BAsO4 (F-43m)
functional: r²SCAN
volume per atom: 15.2 A^3/atom
experimental value: BAsO4 (P3121): volume 10.25 Å³/atom (diffraction)

monoclinic Co4 Fe6 Mn1 Ni1 (C2/m, no. 12)
functional: r²SCAN
volume per atom: 11.6 A^3/atom

tetragonal Ag1 Pt1 W1 (P4/nmm, no. 129)
functional: HSE
theoretical energy band gap: 0.00 eV

BaSr2CaSe4 (Cmmm), +0.75% biaxial strain in the (010) plane
functional: TPSSh
theoretical energy band gap: 2.75 eV

FrKI2 (R-3m), +1.5% biaxial strain in the (0001) plane
functional: GGA-PBEsol
volume per atom: 51.0 A^3/atom

tetragonal Ba2 O1 Te1 (P4/mmm, no. 123)
functional: PET-MAD-S 1.6 (machine-learned potential)
remark: doubtful: the cell and its end members may not have kept one structure
excess enthalpy over a mechanical mixture of Fm-3m BaO and Fm-3m BaTe: 546.1 meV atom⁻¹

cubic Fe4 Hf1 Pd1 (F-43m, no. 216)
functional: PBEsol+DMFT
largest long-lived d-shell local moment in the paramagnetic state: 1.566 Bohr magnetons
largest instantaneous d-shell moment m_inst: 2.264 Bohr magnetons
effective mass enhancement: 3.598

tetragonal Al4 Ga3 Si1 Sr2 (P-4m2, no. 115)
functional: LDA
electronic DOS in a window of about ±0.2 eV centered on the Fermi energy: 0.249 states/eV per atom

orthorhombic Ag2 Ca1 (Imma, no. 74), biaxial ε∥ = -3%, (010) plane
functional: HSE
electronic DOS in a window of about ±0.2 eV centered on the Fermi energy: 0.326 states/eV per atom
E(ε) − E(0): 16.38 meV atom⁻¹
average in-plane normal stress (+ tensile, − compressive): -3.705 GPa

monoclinic Bi2 F1 In1 O4 (C2/m, no. 12)
functional: SevenNet-0 (machine-learned potential)
softest optical mode frequency at q = 0 (negative if unstable): 53.25 cm⁻¹

rhombohedral Ga4 P4 S1 Zn1 (R3m, no. 160), +1.5% biaxial (11-20) strain at constant perpendicular cell length
functional: r²SCAN
E(ε) − E(0): 5.777 meV atom⁻¹
average in-plane normal stress (+ tensile, − compressive): 2.962 GPa

trigonal Ir1 Ni3 Rh5 (P31m, no. 157)
functional: LDA
electronic DOS in a window of about ±0.2 eV centered on the Fermi energy: 1.652 states/eV per atom
spin polarization P close to the Fermi level: -11.51 %